First-principles data

A freestanding sheet of ScCl3 was studied in HSE06 hybrid DFT, where its computed electronic band gap equals 5.53 eV.
Within DFT-LDA, ZnN2H4Se [P21] (on the lattice of ZnN2H4Te) is found to have a CBM effective mass of 0.36 m0.
Al3P2As [C222] (+1.6% isotropic strain within the (001) plane) was studied in GGA-PBEsol, where its maximum first-shell Al–neighbour separation r_max equals 2.452 angstrom and its (001) out-of-plane strain equals -1.680 %.
CrTaO4 [I41md] was studied in GGA-PBE, where its net magnetic moment μ equals 0.50 μ_B/atom.
BiF3 [P63/mmc] was studied in GGA-PBE, where its computed electronic band gap equals 5.11 eV.
BaBiS2F [P4/nmm] was studied in HSE06@PBE, where its computed electronic band gap equals 1.31 eV.
PdBr2 [C2/c] (shear strain of +2.4% between the [001] and [010] directions) was studied in PBE+D3(BJ), where its softest optical mode frequency at q = 0 (negative if unstable) equals 30.27 cm^-1.
Within GGA-PBEsol, Rb3NbO8 [I-42m] (keeping the K3NbO8 lattice) is found to have an average nearest-neighbour interatomic distance of 1.829 angstrom and a Rb-site bond distance averaged over the first neighbor shell of 2.914 angstrom.
Within GGA-PBEsol, Sc3AlN4 [Cmmm] (+2% axial strain along [001] at fixed cross-section) is found to have a softest optical mode frequency at q = 0 (negative if unstable) of 173.5 cm^-1.
RbAsF6 [R-3] (uniaxially strained by -0.8% along [0001]) was studied in GGA-PBE (remark: doubtful), where its lattice parameter c equals 15.43 angstrom.
InScO3 [R3c] was studied in r2SCAN meta-GGA, where its softest optical mode frequency at q = 0 (negative if unstable) equals 145.3 cm^-1.
WMo3S8 [Imm2] (-1% isotropic strain within the (010) plane) was studied in GFN1-xTB (tight binding) (remark: doubtful: it relaxed to a cell whose proportions differ from the given one's by over 8%), where its mean atomic volume equals 17.3 Å³ per atom.
YMnGa [P4/nmm] was studied in GGA-PBEsol, where its mean atomic volume equals 18.9 Å³ per atom.
Within LAK, LiAuI4 [P21/c] (+1% isotropic strain within the (001) plane) is found to have a hole conductivity effective mass (directional harmonic mean) of 0.989 m0.
Co2NiAs2O8 [P21/c] was studied in r2SCAN meta-GGA, where its largest atomic spin magnetic moment equals 2.700 μB.
LaYO3 [P3m1] (at a pressure of 7.5 GPa) was studied in GGA-PBEsol (remark: without LO-TO splitting), where its highest Γ-point phonon frequency equals 514 cm^-1.
Sn4SSe3 [Pm] was studied in DFT-LDA, where its computed electronic band gap equals 0.61 eV. In experiments on Sn4SSe3 (alloy, Pnma), the band gap is 0.99 eV (77 K).
ZnSnO3 [P2/c] was studied in MACE-MPA-0+D3(BJ) (machine-learned potential), where its softest optical mode frequency at q = 0 (negative if unstable) equals 51.06 cm^-1.
Within SevenNet-l3i5 (machine-learned potential), SnSi3O8 [Immm] is found to have an E_form of -2.24 eV/atom.
Within DFT-LDA, MoP [P63/mmc] (relaxed from the NiAs structure type) (remark: doubtful: it includes the strain energy of another functional's geometry) is found to have an E_form of -0.73 eV/atom.
Pb3SnTe4 [P4/mmm] was studied in GGA-PBE, where its mean atomic volume equals 34.8 Å³ per atom.
Within PET-OMAD-S (machine-learned potential), Sn2Si3Ge5 [R3m] is found to have a C44 of 26.73 GPa.
Within r2SCAN meta-GGA, LiNi2S4 [Fd-3m] (remark: doubtful) is found to have a DOS within ~0.4 eV of EF of 0.520 states/eV per atom.
MgS [P63mc] was studied in GGA-PBE, where its computed electronic band gap equals 3.38 eV.